Simulation summary

formula, space group, case, experiment, theory, remark, result
strontium tin ruthenium oxide Sr2SnRuO6, No. 87, -, -, PBEsol, -, mean density of states in a window of roughly ±0.2 eV centred on E_F 0.494 states/eV per atom; spin polarization P close to the Fermi level -99.55 %; largest on-site spin moment 1.376 μ_B
Au3Ag3Sn2, Pmm2, +1.6% uniaxial strain along [010], -, LDA, doubtful, mean density of states in a window of roughly ±0.2 eV centred on E_F 0.294 states/eV per atom
rhodium antimonide Rh2Sb, No. 225, -, -, MS2, -, mean density of states in a window of roughly ±0.2 eV centred on E_F 0.392 states/eV per atom; Fermi-surface average of v_F 7.544 10⁵ m/s
HgMoNSb, No. 156, -, -, PBEsol, -, mean density of states in a window of roughly ±0.2 eV centred on E_F 0.496 states/eV per atom; Fermi-surface average of v_F 4.566 10⁵ m/s
intermetallic CoPd, No. 187, -2.4% uniaxial strain along [11-20], "unstrained CoPd (alloy, Fm-3m): ordered moment = 2 μB (for Co, neutron diffuse scattering)", LDA, -, mean density of states in a window of roughly ±0.2 eV centred on E_F 1.050 states/eV per atom; Fermi-surface average of v_F 3.257 10⁵ m/s; spin polarization P close to the Fermi level -72.62 %; largest on-site spin moment 1.872 μ_B
intermetallic RuRhAgAl, No. 216, -, -, PBE, -, mean density of states in a window of roughly ±0.2 eV centred on E_F 1.221 states/eV per atom; Fermi-surface average of v_F 2.823 10⁵ m/s; G_VRH 58.85 GPa; polycrystalline Young's modulus (Hill) 159.3 GPa; elastic tensor component C11 217.6 GPa; elastic tensor component C12 162.5 GPa
La2NiSiTe6, No. 123, -, -, PBEsol, -, mean density of states in a window of roughly ±0.2 eV centred on E_F 0.550 states/eV per atom
intermetallic SrNiPt, No. 74, -, -, PBE, -, mean density of states in a window of roughly ±0.2 eV centred on E_F 0.791 states/eV per atom
Si3C, No. 115, -, -, PBE, -, mean density of states in a window of roughly ±0.2 eV centred on E_F 0.121 states/eV per atom; G_VRH 79.76 GPa; polycrystalline Young's modulus (Hill) 196.6 GPa; elastic tensor component C11 190.8 GPa; elastic tensor component C12 81.12 GPa; elastic tensor component C13 81.65 GPa
BAlNSb, No. 25, at 12 GPa, -, PBE, -, mean density of states in a window of roughly ±0.2 eV centred on E_F 0.212 states/eV per atom; Fermi-surface average of v_F 7.822 10⁵ m/s
ZrTi3Si3Ge, Pm, -2.4% biaxial strain in the (001) plane, -, LDA, -, mean density of states in a window of roughly ±0.2 eV centred on E_F 0.332 states/eV per atom
LaMnSbO, No. 129, -, "ordered moment = 3.45 μB (for Mn, at about 2 K, by neutron diffraction, on a powder)", LDA, not the ground state, mean density of states in a window of roughly ±0.2 eV centred on E_F 0.838 states/eV per atom; spin polarization P close to the Fermi level -1.31 %; largest on-site spin moment 3.080 μ_B